Calculated properties

* PdNiTe₄ (P2/m), shear strain of +2.25% between the [010] and [100] directions: PBE calculated band gap 0.00 eV
* Sr3VMoO7 (I4mm): PBE (remark: doubtful) max. atomic spin moment ms 0.935 μ_B
* Se (Pbam): LDA+SOC calculated band gap 0.00 eV [measured: Se (hexagonal selenium, P3121): band gap 1.8 eV (quoted experimental value)]
* TiNi₃GeSi₃ (Pm): r²SCAN N(E) within ~0.2 eV of EF 0.499 states/eV per atom
* GeSiCSn (Pmm2): PET-OMat-S (machine-learned potential) atomic volume 18.8 Å³ per atom
* Ti₂Se₂STe (P3m1), at 2 GPa: PBE+D3(BJ) lattice constant a 3.408 angstrom, lattice parameter c 12.25 angstrom, calculated density 5.568 g/cm^3, mean distance to the closest neighbouring atom 2.531 angstrom, smallest first-neighbour distance of sulfur 2.411 angstrom, d_max from S to its first coordination shell 2.411 angstrom
* Pt₂Pd₄GeSi₂ (Amm2), uniaxial strain ε = +1.6% along [001]: SevenNet-l3i5 (machine-learned potential) atomic volume 15.1 Å³ per atom
* TiWC (P3m1), at 2.5 GPa: PBEsol (remark: without LO-TO splitting) highest Γ-point phonon frequency 697 cm-1